DFT results

Q: What does hybrid DFT (HSE06) give for Fe2Sm2O3Se2 in #139 (remark: doubtful)?
A: The calculated electronic band gap is 0.84 eV.

Q: What does SCAN+rVV10 give for GaAg2BO4 in #82?
A: The calculated max. energy gap near EF is 0.765 eV and the calculated E_LUMO − E_HOMO is 0.765 eV.

Task: estimate the N12 result for the (001) surface plane of Sn2PdMg2 in #141 (4.9 Å thin film).
Answer: E_surf 0.86 J m-2

Task: estimate the DFT (PBEsol) result for the (001) surface plane of TiCaF6 in #225 (12.3 Å thin film).
Answer: electron affinity χ 4.63 eV

Q: What does rVV10 give for neutral Vac_Se (site 1 of 3) in W3TaS5Se3 in #1 (24-atom cell, chemical potentials of the pure elements)?
A: The formation energy is 2.96 eV.

Q: What does DFT (r2SCAN) give for Pb2SnSeTe2 in P3m1?
A: The formation energy per atom is -0.47 eV atom⁻¹.

Task: estimate the r²SCAN-L result for AgNbZr2 in #123.
Answer: density of states within about 0.2 eV of the Fermi energy 1.055 states/eV per atom and Fermi-surface average of vF 3.299 10⁵ m/s

Q: What does r²SCAN+SOC give for neutral Vac_Pd (site 1 of 2) in Pd3Pt2Ba8 in #12 (26-atom cell, chemical potentials of the pure elements) (remark: doubtful: it includes the strain energy of another functional's geometry)?
A: The formation energy is 0.62 eV.

Q: What does DFT (r2SCAN) give for L12 Al3U (remark: not the ground state)?
A: The density of states within about 0.4 eV of the Fermi energy is 0.736 states/eV per atom, the spin polarisation in the vicinity of the Fermi level is 42.68 % and the max. atomic spin moment ms is 2.260 μ_B.

Q: What does SevenNet-l3i5+D3(BJ) (machine-learned potential) give for PtOF2 in #29?
A: The cell volume per atom is 11.5 Å³ per atom.

When Ga0.75Al0.25N (alloy, amorphous) is measured, the optical gap is 4.1 eV (film, from transmission cutoff near 300 nm, UV-visible transmission).
Q: What does DSH give for C_N (next to 1 Al and 3 Ga) in ordered Ga0.75Al0.25N in #25 (1 out of 16) (remark: doubtful)?
A: The calculated max. energy gap near EF is 1.683 eV.

Task: estimate the hybrid DFT (HSE06) result for the (010) surface of Ba5Bi2O2 in C2/m (11.1 Å film).
Answer: electron affinity χ 2.03 eV

Q: What does r²SCAN+rVV10 give for Ti2CuO5 in #15?
A: The max. atomic spin moment ms is 0.660 μ_B.

Task: estimate the r²SCAN+D3(BJ)-ATM result for PtCaSiGe2 in #107.
Answer: density of states within about 0.4 eV of the Fermi energy 0.299 states/eV per atom

Measurements on WSe2 (P63/mmc) find a band gap of 1.35 eV (295 K, optical absorption and photoresponse).
Q: What does DD-RSH-CAM give for 2H-WSe2 in #194?
A: The calculated max. energy gap near EF is 1.493 eV and the calculated E_LUMO − E_HOMO is 1.493 eV.

Q: What does r²SCAN+SOC give for neutral Vac_B (8-fold site) in MoScB2 in #38 (28-atom cell, chemical potentials of the pure elements)?
A: The formation energy is 2.66 eV.